According to r²SCAN+U, monoclinic Bi1 Cr1 Mg1 O5 (space group P21/c) has a volume of 14 Å³/atom. At the r2SCAN level, tetragonal La1 Ti1 Y1 (space group P4/nmm) shows a volume of 29 Å³/atom. According to r2SCAN, tetragonal Mo2 Sc5 (space group I4/mmm) has a volume of 22 Å³/atom. According to r²SCAN+U, Li2Cu2IrO6 (space group C2/m) has a volume of 10 Å³/atom. At the r²SCAN+rVV10 level, orthorhombic La3 S2 Sb1 (space group Immm) shows a volume of 28 Å³/atom. According to r²SCAN+U+rVV10, triclinic Cl8 K1 Rb2 W1 (space group P-1) has a volume of 30 Å³/atom. According to r²SCAN+U, trigonal Ba1 Mn1 O6 Te1 (space group P312) has a volume of 15 Å³/atom. At the r2SCAN level, orthorhombic Ba2 Ga2 Sr1 (space group Immm) shows a volume of 36 Å³/atom. According to r2SCAN, Ag3AuF8 (space group C222) has a volume of 17 Å³/atom. At the r²SCAN+rVV10 level, tetragonal Bi2 La4 Sn1 Te1 (space group I-4m2) shows a volume of 36 Å³/atom. At the r²SCAN+rVV10 level, orthorhombic Cd1 P1 Sb1 Sr2 (space group Cmc21) shows a volume of 30 Å³/atom. According to r2SCAN, monoclinic B2 C1 Fe2 Sc2 (space group C2/m) has a volume of 11 Å³/atom. According to r2SCAN, monoclinic Ga1 H5 Ra1 (space group P21) has a volume of 15 Å³/atom. According to r2SCAN, orthorhombic Ni1 Pt2 Sc2 Zn1 (space group Ibam) has a volume of 17 Å³/atom. According to r²SCAN+U+rVV10, Rb2CuMnCl5 (space group Cmc21) has a volume of 26 Å³/atom. At the r²SCAN+rVV10 level, cubic Bi12 Ir4 Sn1 (space group Im-3) shows a volume of 27 Å³/atom. At the r²SCAN+rVV10 level, trigonal As1 Cd1 Cl6 Cs1 (space group P312) shows a volume of 33 Å³/atom. At the r2SCAN level, Sc4AgIn (space group C2/m) shows a volume of 22 Å³/atom. At the r²SCAN+rVV10 level, Cs3Pb2Br9 (space group P-3m1) shows a volume of 37 Å³/atom. According to r2SCAN, orthorhombic Cu1 Ga3 V12 (space group Pmmm) has a volume of 14 Å³/atom. At the r2SCAN level, MnZn (space group P4/nmm) shows a volume of 14 Å³/atom. As measured, MnZn (Pm-3m) has a volume of 14.47 Å³/atom (diffraction). At the r2SCAN level, orthorhombic Ba4 Cu3 Pt1 (space group Pmm2) shows a volume of 32 Å³/atom. At the r²SCAN+rVV10 level, Rb2ZnNp2S6 (space group C2/m) shows a volume of 29 Å³/atom. According to r2SCAN, monoclinic Au5 Zn2 (space group C2/c) has a volume of 17 Å³/atom. At the r2SCAN level, hexagonal Al1 C2 Ge1 Ti4 (space group P-6m2) shows a volume of 14 Å³/atom. According to r²SCAN+rVV10, C5H5AgN2O2 (space group P21/c) has a volume of 9 Å³/atom. Experiment gives it a volume of 10.01 Å³/atom (294 K, diffraction). According to r2SCAN, orthorhombic Ge1 Pd3 Y4 (space group Pmm2) has a volume of 23 Å³/atom. According to r²SCAN+rVV10, monoclinic Sr(SH)2·2H2O (space group C2/m) has a volume of 13 Å³/atom. At the r²SCAN+U+rVV10 level, FrTi2Cl7 (space group P21/m) shows a volume of 27 Å³/atom. According to r2SCAN, cubic Al1 Mn4 W1 (space group F-43m) has a volume of 13 Å³/atom. At the r2SCAN level, tetragonal Ba4 Hf1 Nb9 O18 (space group P4/mmm) shows a volume of 13 Å³/atom. At the r2SCAN level, Ca2Pt3Ge5 (space group Cmc21) shows a volume of 18 Å³/atom.